HSE12s run on NbO (space group Pm-3m) finished: atomic volume = 12.2 Å³ per atom; vs expt.: volume = 12.44 Å³/atom (diffraction)
rVV10 run on Sr2Mg3O5 (space group Immm), -0.8% uniaxial strain along [001] finished: atomic volume = 13.2 Å³ per atom